Within DFT-PBEsol, Li6CdIn5 in #156 is found to have a cell length a of 4.735 Å, a c-axis lattice parameter of 11.69 Å, a ρ_calc of 5.328 g/cm³, a mean nearest-neighbour distance of 2.857 Å, a minimum first-shell distance around Cd of 2.807 Å and a longest Cd bond length in the first coordination shell of 2.885 Å. AlSc2Ga3N6 in #156 was studied in PET-MAD-S 1.6 (machine-learned potential), where its C44 equals 115.6 GPa, its ν_VRH equals 0.257, its longitudinal wave velocity of the polycrystalline aggregate equals 8.548 km s⁻¹, its polycrystalline transverse sound velocity equals 4.888 km s⁻¹ and its Debye characteristic temperature from elastic data equals 755.2 K. ordered Al2Mg0.5Zn0.5O4 in #216 was studied in HSE06@PBE, where its calculated bandgap equals 6.14 eV. Within DFT-PBEsol, MgCdZn2Se4 in Pm is found to have a polycrystalline transverse sound velocity of 2.031 km s⁻¹ and a Debye characteristic temperature from elastic data of 233.0 K. AlB3P4 in #44 was studied in r2SCAN+D3(BJ), where its ρ_calc equals 2.297 g/cm³, its mean nearest-neighbour distance equals 1.918 Å, its cell length a equals 3.238 Å, its unit-cell edge length b equals 28.82 Å, its c-axis lattice parameter equals 5.680 Å and its average distance from the P site to the atoms in its nearest-neighbour shell equals 1.876 Å. w-aluminium nitride (+1.5% biaxial strain in the (0001) plane) was studied in PET-OMAD-S+D3(BJ) (machine-learned potential), where its cell volume per atom equals 10.5 A^3/atom. When unstrained AlN (P63mc) is measured, the volume is 10.43 Å³/atom (diffraction). α-caesium lead bromide was studied in GW (G0W0@PBE), where its calculated bandgap equals 2.72 eV. Within HSE06@PBE, MgO (magnesium monoxide) in #136 is found to have a calculated bandgap of 5.05 eV. Measurements on MgO (phase not stated) find a band gap of 7.8 eV (bulk value, approximate). A sheet of Pt3Te2 (-2% biaxial strain in its plane) was studied in revPBE (remark: doubtful), where its electronic DOS in a window of about ±0.2 eV centered on the Fermi energy equals 0.348 states/eV per atom. Within DFT-r2SCAN, TiTa in #65 (remark: doubtful: it includes the strain energy of another functional's geometry) is found to have a total energy with respect to the P-6m2 structure of -80.92 meV/atom. Li2HfWSe6 in #146 was studied in DFT-PBE, where its heat of formation equals -0.72 eV/atom. Within DFT-r2SCAN, ordered In0.5Ga0.5As0.75Sb0.25 in #160 is found to have a calculated bandgap of 0.00 eV. CoZnTe2 in #164 was studied in AM05, where its electronic DOS in a window of about ±0.2 eV centered on the Fermi energy equals 0.686 states/eV per atom and its average Fermi velocity equals 4.487 10⁵ m/s. FeCoPtNi in #47 was studied in DFT-PBEsol, where its magnetic moment equals 1.38 μB/atom. As measured, Fe0.25Co0.25Ni0.25Pt0.25 (alloy, Fm-3m) has a saturation moment per atom of 1.456 μB (50 K, isothermal magnetization curve). ordered Sn0.75Si0.25O2 in #71 (+1.5% biaxial strain in the (001) plane) was studied in DFT-PBEsol, where its average electron effective mass equals 0.20 mₑ. Within DFT-PBEsol, HfSn3S8 in #47 is found to have a ρ_calc of 4.909 g/cm³, a mean nearest-neighbour distance of 2.428 Å, a cell length a of 4.213 Å, a unit-cell edge length b of 5.922 Å, a c-axis lattice parameter of 10.72 Å and an avg. NN distance at the S site (4 neighbors) of 2.671 Å. Within DFT-PBEsol, ReMnPt4Ga2 in #166 is found to have a spin polarization around the Fermi energy of -8.14 % and a largest on-site spin moment of 3.622 μ_B. zinc blende Si0.5Ge0.5 (-0.5% biaxial strain in the (001) plane) was studied in DFT-PBEsol, where its ρ_calc equals 3.963 g/cm³, its mean nearest-neighbour distance equals 2.393 Å, its minimum first-shell distance around Ge equals 2.393 Å, its longest Ge bond length in the first coordination shell equals 2.393 Å and its (001) out-of-plane strain equals 0.379 %. A 2D sheet of CdAs2SnS6 was studied in DFT-PBE, where its ionization potential equals 5.69 eV. Within SevenNet-0 (machine-learned potential), BaSrDyNbO6 in F-43m is found to have a cell volume per atom of 15.4 A^3/atom. Within PBE+D4, GaAs (gallium monoarsenide) in #186 (on the lattice of GaP) is found to have a lowest zone-centre optic mode frequency (negative when imaginary) of 29.74 1/cm. Within SevenNet-0 (machine-learned potential), CuZn5O6 in P3m1 (remark: without LO-TO splitting) is found to have a top zone-centre optical mode of 516 1/cm. Ba2SrTi3O9 in #99 was studied in PBEsol+U, where its harmonic mean of the directional hole effective masses equals 1.245 mₑ. Within DFT-PBEsol, Cd3Zn2S3Se2 in R3m (-4.5% uniaxial strain along [1-100]) is found to have an average lateral strain of 1.573 %. Within AM05, Sn3ZnSeTe3 in #160 is found to have a calculated bandgap of 0.15 eV. NbSb2 in C2/m was studied in MACE-MPA-0 (machine-learned potential), where its cell volume per atom equals 22.7 A^3/atom. Experiment gives it a volume of 22.35 Å³/atom (diffraction). Within revPBE, Pb2SnTiO6 in #123 is found to have a calculated bandgap of 1.66 eV. ordered Ga0.75Al0.25As0.25Sb0.75 in #160 was studied in DFT-PBEsol, where its heat of formation equals -0.16 eV/atom. TaGe in #109 was studied in PET-MAD-S 1.6 (machine-learned potential), where its cell volume per atom equals 17.7 A^3/atom. Within PET-OMat-S (machine-learned potential), Sn3Sb2 in #224 (-1% biaxial strain in the (001) plane) is found to have a strain energy Es of 0.644 meV/atom and a mean biaxial stress (tension positive) of -0.245 GPa. Within DFT-PBEsol, BaSrHfZrO6 in R-3m (-1% uniaxial strain along [1-100]) is found to have a strain energy Es of 1.046 meV/atom and a uniaxial stress σ (positive in tension) of -2.451 GPa. otavite (CdCO3) in R-3c was studied in RPBE, where its cell volume per atom equals 12.4 A^3/atom. Experimentally, it has a volume of 11.39 Å³/atom (diffraction).